Computed values

DFT (LDA) run on VCd3 in Pm-3m finished: N(E) within ~0.2 eV of EF = 1.211 states/eV per atom, avg. Fermi velocity vF = 2.226 10⁵ m/s, DOS spin polarization near EF = 9.74 %, largest single-site spin moment (m_max) = 1.523 Bohr magnetons
r2SCAN+D3(BJ) run on skippenite (Bi2Se2Te) in R-3m, +3% biaxial strain in the (11-20) plane finished: volume per atom = 32.2 Å³ per atom; vs measured: unstrained Bi2Se2Te (R-3m): volume 29.43 Å³/atom (diffraction)